Crystal; Symmetry; System; Theory; Result; experiment
PbSrHfSnO6; Pmmm; at 12 GPa; MACE-MPA-0 (machine-learned potential); lowest optical phonon frequency at Γ (imaginary shown as negative) -170.1 cm⁻¹; -
SrO; P6_3/mmc, #194; using the BaO cell parameters; DFT (PBEsol); "average nearest-neighbor distance ⟨d_NN⟩ 2.711 angstrom; mean distance d_avg of the 6 nearest atoms from the Sr site 2.711 angstrom"; -
NiCoPd; P3m1, #156; -; DFT (PBE); "density of states within about 0.2 eV of the Fermi energy 1.262 states/eV per atom; average electron speed at the Fermi level 2.930 10⁵ m/s; spin polarization near the Fermi level -72.60 %; maximum local spin moment 1.857 Bohr magnetons"; -
CdI2-type RhTe2; -; -; rVV10; volume 25.5 Å³ per atom; RhTe2 (Pa-3): volume 22.27 Å³/atom (diffraction)
Sr3VMnO8; R3m, #160; -; SCAN; net spin moment 0.15 Bohr magnetons per atom; -
RbScTi2O6; I-42m, #121; -; DFT (r2SCAN); theoretical electronic band gap 2.32 eV; -
AlSc2N3; Immm, #71; -; DFT (PBE); compression modulus 208 GPa; -
Ta2TiCN2; Pm, #6; -; MACE-MPA-0 (machine-learned potential); "polycrystalline shear modulus in the Voigt-Reuss-Hill approximation 90.49 GPa; Young's modulus (Voigt–Reuss–Hill average) 241.6 GPa"; -